cadmoselite (CdSe)
functional: GGA-PBEsol
B0: 52 GPa
experimental value: bulk modulus 53 GPa

rock-salt HgTe
functional: optB88-vdW
B0: 52 GPa
experimental value: HgTe (zincblende, F-43m): bulk modulus 42.3 GPa

InGaAl₂Sb₄ (P4̄m2, no. 115)
functional: MACE-MPA-0+D3(BJ) (machine-learned potential)
B0: 55 GPa

rock-salt LaN
functional: GGA-PBE
B0: 123 GPa
experimental value: bulk modulus 135 GPa (rocksalt (B1), powder, 300 K, high-pressure XRD)

ZrHf3Si8 (Cm)
functional: SevenNet-l3i5 (machine-learned potential)
B0: 130 GPa

ordered InAs₀.₅Sb₀.₅ (P4̄m2, no. 115)
functional: DFT-LDA
B0: 52 GPa

SnSi₂Ge₃ (P3m1, no. 156)
functional: revPBE
B0: 58 GPa

HfSiO4 (F-43m)
functional: MACE-MPA-0 (machine-learned potential)
B0: 107 GPa

VNbCN (P6̄m2, no. 187)
functional: PET-MAD-S 1.6 (machine-learned potential)
B0: 235 GPa

SnS (Fm-3m), on the lattice of PbS
functional: GGA-PBE
B0: 38 GPa
experimental value: unstrained SnS (Pnma): bulk modulus 38.68 GPa (polycrystal, 97% dense, ultrasonic speeds)

Ti₃InN₄ (Pm3̄m, no. 221), on the lattice of Zr3InN4
functional: SevenNet-l3i5 (machine-learned potential)
B0: 111 GPa

Al₂Pb (I4/mmm, no. 139)
functional: PET-OMAD-S (machine-learned potential)
remark: doubtful: it relaxed to a cell whose proportions differ from the given one's by over 8%
B0: 55 GPa

Sr3TiO5 (I4/mcm)
functional: rigid-ion Morse (force field)
B0: 62 GPa

CsGe₃P₃ (Pmc2₁, no. 26)
functional: SevenNet-l3i5 (machine-learned potential)
remark: doubtful: it relaxed to a cell whose proportions differ from the given one's by over 8%
B0: 19 GPa

CdPb2Te3 (P-3m1)
functional: SevenNet-l3i5 (machine-learned potential)
B0: 41 GPa

LiAuGa₂ (Fm3̄m, no. 225)
functional: DFT-LDA
B0: 86 GPa

In₆As₅N (P31m, no. 157)
functional: PET-OMat-S+D3(BJ) (machine-learned potential)
B0: 60 GPa

Mg₄SSeTe₂ (P3m1, no. 156)
functional: GGA-PBE
B0: 40 GPa

AlTaCSi (R3m, no. 160)
functional: MACE-MPA-0 (machine-learned potential)
B0: 136 GPa

Li₃Au (Fm3̄m, no. 225)
functional: MACE-MPA-0 (machine-learned potential)
B0: 34 GPa

CdCl2-type CdBr2 (R-3m)
functional: SevenNet-0+D3(BJ) (machine-learned potential)
B0: 19 GPa

Li₂AgAl₃O₆ (C2/m, no. 12)
functional: SevenNet-l3i5 (machine-learned potential)
B0: 134 GPa

ordered In₀.₄Al₀.₆Bi (R3m, no. 160)
functional: PET-OMat-S (machine-learned potential)
B0: 34 GPa

InGa₃TeSe₃ (P3m1, no. 156)
functional: MACE-MPA-0+D3(BJ) (machine-learned potential)
B0: 29 GPa